MnH2O2 (space group P-3m1), on the lattice of MgH2O2 by revTPSS => max. atomic spin moment m_s 4.453 Bohr magnetons; vs lab value: unstrained MnH2O2 (P-3m1): ordered moment = 4.95 μB (powder, for Mn, low-temperature magnetic structure determination)